| compound | symmetry | theory | mean atomic volume [Å³ per atom] | experimental value |
|---|---|---|---|---|
| Pd3IrZr4 | Pm | r²SCAN | 18.9 | - |
| CsNiC2N2Cl | I4/mmm | r²SCAN | 19.9 | - |
| Zn6Mg3Ba2 | Cmmm | r²SCAN | 25.2 | - |
| RhCrHf2 | P4/mmm | r²SCAN | 16.9 | - |
| Zn2Mg3Ca3 | P-62m | r²SCAN | 26.9 | - |
| InY3 | Pm-3m | r²SCAN | 29.0 | - |
| IrSr2Ba6 | Immm | r²SCAN | 57.8 | - |
| Al3MnCa3Si2 | P-62m | r²SCAN | 20.5 | - |
| MgGa3 | Pm-3m | r²SCAN | 17.8 | - |
| IrCuBa2O6 | I4/m | r²SCAN | 13.3 | - |
| Sn6InCo4 | I-42m | r²SCAN | 18.7 | - |
| LaZnNiFeO6 | Cm | r2SCAN+U | 10.6 | - |
| CaIn2Te4 | I4/m | r2SCAN+rVV10 | 36.2 | - |
| TbNiGe2 | Cmcm | r²SCAN | 17.6 | volume = 17.06 Å³/atom (diffraction) |
| BaCuSe2O8 | P-1 | r2SCAN+U | 13.8 | - |
| VTaSi | P-62m | r²SCAN | 14.7 | - |
| Zr6P5 | C2/m | r²SCAN | 19.7 | - |
| Au4Mn | I4/mmm | r²SCAN | 17.1 | - |
| Pu2OSeBr2 | Pmc21 | r2SCAN+rVV10 | 26.6 | - |
| LiFr2Br3 | Cmcm | r2SCAN+rVV10 | 37.0 | - |
| double perovskite InBa2SbO6 | - | r²SCAN | 14.2 | - |
| Dy2Mn3Cu9P7 | P-6 | r²SCAN | 14.1 | volume = 14.34 Å³/atom (173 K, diffraction) |
| Bi2GaSc6 | P-62m | r²SCAN | 23.8 | - |
| Ga9KFr2 | I-4m2 | r²SCAN | 25.9 | - |